GeSi₅ (P3̄m1, #164); r2SCAN; calculated maximum gap around the Fermi energy 0.544 eV; calculated HOMO-LUMO gap 0.544 eV
Si₆CN₇ (Pm, #6), middle pair; LDA (remark: doubtful: the moment doesn't fit the electron count, so bands are partly filled on this k-mesh); calculated maximum gap around the Fermi energy 3.073 eV; calculated HOMO-LUMO gap 0.000 eV
zincblende ZnSe, neutral selenium monovacancy (V(Se)), 32 atoms/cell; PBEsol; calculated maximum gap around the Fermi energy 1.798 eV; calculated HOMO-LUMO gap 1.798 eV; vs measured: undoped ZnSe (zincblende, F-43m): band gap = 2.7 eV (298 K)
MgCdZn₄O₆ (P3m1, #156), aluminum substitutional on zinc (Al(Zn)) (site 4 of 4), site fraction 1/12; PBE; calculated maximum gap around the Fermi energy 0.377 eV; calculated HOMO-LUMO gap 0.000 eV
LuAgV₄O₁₂ (P1̄, #2), neutral oxygen monovacancy (v(O)) (site 6 of 6), 36 atoms/cell; r2SCAN; calculated maximum gap around the Fermi energy 0.699 eV; calculated HOMO-LUMO gap 0.475 eV
In₆Ga₂PAs₇ (Pm, #6), neutral interstitial phosphorus (Pᵢ), 32 atoms/cell; r2SCAN+D3(BJ)-ATM; calculated maximum gap around the Fermi energy 0.310 eV; calculated HOMO-LUMO gap 0.000 eV
GeSi15 (Amm2); SCAN; calculated maximum gap around the Fermi energy 0.804 eV; calculated HOMO-LUMO gap 0.804 eV
GeSi₂O₆ (C2, #5); HSE06@PBE; calculated maximum gap around the Fermi energy 6.807 eV; calculated HOMO-LUMO gap 6.807 eV
MgGaAlO₄ (Imma, #74), sodium substitutional on magnesium (Na(Mg)), site fraction 1/4; PBEsol; calculated maximum gap around the Fermi energy 3.342 eV; calculated HOMO-LUMO gap 0.000 eV
GaAl₆SiAs₈ (Pmm2, #25), far configuration; PBEsol; calculated maximum gap around the Fermi energy 1.027 eV; calculated HOMO-LUMO gap 0.000 eV
BaAlBO3F2 (P-62c); PBE0; calculated maximum gap around the Fermi energy 9.081 eV; calculated HOMO-LUMO gap 9.081 eV; vs measured: optical gap = 7.52 eV (UV absorption edge)
Y₃ScIn₄Al₄N₁₂ (P3m1, #156); HSE06+D3(BJ); calculated maximum gap around the Fermi energy 2.677 eV; calculated HOMO-LUMO gap 2.677 eV
SiC (P3m1); LDA; calculated maximum gap around the Fermi energy 1.780 eV; calculated HOMO-LUMO gap 1.780 eV; vs measured: SiC (phase not stated): band gap = 3.25 eV
Si₇Ge (Cm, #8); PBE0@PBE; calculated maximum gap around the Fermi energy 1.586 eV; calculated HOMO-LUMO gap 1.586 eV
MgZnO₂ (P3m1, #156), aluminum substitutional on zinc (Al(Zn)), doped with 25% aluminum; LDA; calculated maximum gap around the Fermi energy 1.857 eV; calculated HOMO-LUMO gap 0.000 eV; vs measured: Mg0.5Zn0.5O (alloy): band gap = 4.5 eV (film)
AgHF₂ (R3̄m, #166), neutral silver monovacancy (V(Ag)), 52 atoms/cell; PBE0 (remark: doubtful: the k-mesh, or the interpolation on it, may be too coarse); calculated maximum gap around the Fermi energy 3.584 eV; calculated HOMO-LUMO gap 0.932 eV
Si₃GeO₈ (Cmmm, #65), neutral antisite germanium on the silicon sublattice (Ge(Si)) (site 1 of 2), 24 atoms/cell; HSE06@PBE; calculated maximum gap around the Fermi energy 5.935 eV; calculated HOMO-LUMO gap 5.935 eV
La₂YLuO₆ (P3m1, #156), neutral antisite lutetium on the lanthanum sublattice (Lu(La)) (site 1 of 2), 30 atoms/cell; PBEsol; calculated maximum gap around the Fermi energy 3.705 eV; calculated HOMO-LUMO gap 3.705 eV
HfSSe (P3m1, #156); r2SCAN+rVV10; calculated maximum gap around the Fermi energy 0.513 eV; calculated HOMO-LUMO gap 0.513 eV
InGaN₂ (P3m1, #156), neutral hydrogen interstitial (Hᵢ), 36 atoms/cell; r2SCAN; calculated maximum gap around the Fermi energy 0.203 eV; calculated HOMO-LUMO gap 0.000 eV; vs measured: In0.5Ga0.5N (alloy, wurtzite, P63mc): band gap = 1.75 eV (film, 295 K, optical absorption)
Sn₂S₃Se (Ima2, #46); PBE; calculated maximum gap around the Fermi energy 0.816 eV; calculated HOMO-LUMO gap 0.816 eV
K₂TaNbO₆ (P4mm, #99), neutral oxygen monovacancy (V(O)) (next to 1 Nb), 30 atoms/cell; PBE (remark: doubtful: the moment doesn't fit the electron count, so bands are partly filled on this k-mesh); calculated maximum gap around the Fermi energy 1.596 eV; calculated HOMO-LUMO gap 0.000 eV; vs measured: undoped KTa0.5Nb0.5O3 (alloy): band gap = 3.6 eV
GeSi₄C₅ (R3m, #160); GFN1-xTB (tight binding); calculated maximum gap around the Fermi energy 2.186 eV; calculated HOMO-LUMO gap 2.186 eV
W₂Mo₂SSe₇ (Pm, #6), arsenic substitutional on selenium (As(Se)) (site 5 of 7), site fraction 1/14; r2SCAN+D3(BJ); calculated maximum gap around the Fermi energy 0.700 eV; calculated HOMO-LUMO gap 0.000 eV